First-principles data

| crystal | symmetry | system | functional | volume [Å³/atom] | lab value |
|---|---|---|---|---|---|
| AlBP2 | Pm | +0.5% uniaxial strain along [001] | PBE | 16.2 | - |
| trigonal Na$_{6}$S$_{5}$O | P3 | - | MACE-MPA-0 (machine-learned potential) | 22.7 | - |
| rhombohedral GaAl$_{2}$B$_{2}$N$_{5}$ | R3m | - | SevenNet-l3i5 (machine-learned potential) | 9.0 | - |
| MoIrGe2 | P21 | - | PBEsol | 14.9 | - |
| rhombohedral In$_{7}$P$_{5}$As$_{2}$ | R3m | +1.5% (0001) biaxial strain | SevenNet-0 (machine-learned potential) | 27.8 | - |
| monoclinic HfSSe | P2/m | - | PBE+D3(BJ) | 22.9 | - |
| tetragonal Sr$_{2}$PtTeO$_{6}$ | I4/m | -0.75% (100) biaxial strain | PBE | 13.8 | - |
| rhombohedral AuGaAl | R$\bar{3}$m | - | PBEsol | 18.4 | - |
| monoclinic ordered Ge$_{0.5}$Si$_{0.5}$O$_{2}$ | P2$_{1}$ | - | PBE | 15.4 | - |
| wurtzite ZnO | P6$_{3}$mc | - | PBE+D3(BJ) | 12.1 | volume = 11.80 Å³/atom (diffraction) |
| α-MoSi2 | I4/mmm | +2% biaxial strain in the (110) plane | CHGNet 0.3.0 (machine-learned potential) | 13.8 | unstrained MoSi2 (I4/mmm): volume = 13.42 Å³/atom (diffraction) |
| TaWS2Se2 | P-6m2 | - | optB88-vdW | 20.6 | - |
| monoclinic Si$_{2}$CGe | Cm | -1.2% axial strain in the [100] direction | LDA | 14.5 | - |
| tetragonal KMgP | P4/nmm | -4.5% (110) biaxial strain | r2SCAN | 23.2 | - |
| trigonal MgSnPbBr$_{6}$ | P312 | under an applied pressure of 4 GPa | PBEsol | 28.2 | - |
| Cs2AgSbCl6 double perovskite | Fm-3m | -1% biaxial strain in the (110) plane | PET-OMAD-S+D3(BJ) (machine-learned potential) | 28.2 | unstrained Cs2AgSbCl6 (Fm-3m): volume = 30.32 Å³/atom (213 K, diffraction) |
| rhombohedral MgRuP$_{2}$ | R3m | - | PBEsol | 20.2 | - |
| galena (PbS) | Fm-3m | +3% uniaxial strain along [110] | PET-OMAD-S (machine-learned potential) | 25.9 | unstrained PbS (Fm-3m): volume = 25.86 Å³/atom (120 K, diffraction) |
| rhombohedral Pd$_{5}$PbSn | R3m | - | PET-MAD-S 1.6 (machine-learned potential) | 18.0 | - |
| trigonal ordered Sn$_{0.5}$Si$_{0.5}$C | P3m1 | -2.25% (0001) biaxial strain | RPBE+D3 | 12.8 | - |
| tetragonal Ba$_{2}$ZrHfO$_{6}$ | P4/mmm | - | MACE-MPA-0+D3(BJ) (machine-learned potential) | 14.9 | - |
| Heusler MnCo$_{2}$Ge | - | - | PET-OMat-S (machine-learned potential) | 11.8 | - |
| tetragonal ZrWTe$_{8}$ | P422 | -2% (110) biaxial strain | PET-MAD-S 1.6 (machine-learned potential) | 29.8 | - |
| tetragonal Na$_{3}$PaF$_{8}$ | I4/mmm | -1.2% axial strain in the [001] direction | r2SCAN | 13.2 | unstrained Na3PaF8 (I4/mmm): volume = 13.38 Å³/atom (100 K, diffraction) |
| monoclinic ZrMoO$_{5}$ | Pm | - | LDA | 13.1 | - |
| hexagonal Y$_{4}$Co$_{16}$B$_{3}$C | P$\bar{6}$m2 | - | PBE | 12.3 | - |
| Pb2SSe | R-3m | +1.5% biaxial strain in the (0001) plane | PBE | 28.9 | - |
| orthorhombic ordered In$_{0.5}$Ga$_{0.5}$P | Pmn2$_{1}$ | - | PBEsol | 22.6 | - |
| tetragonal SrAgSeF | P4/nmm | - | PBE | 20.7 | - |
| orthorhombic ordered W$_{0.5}$Mo$_{0.5}$N | Imm2 | +2.4% axial strain in the [010] direction | MACE-MPA-0 (machine-learned potential) | 10.0 | - |
| CdSiN2 | P3m1 | - | PBEsol | 12.1 | - |
| Pt2LaZn | P4/mmm | - | PET-OMAD-S (machine-learned potential) | 18.6 | - |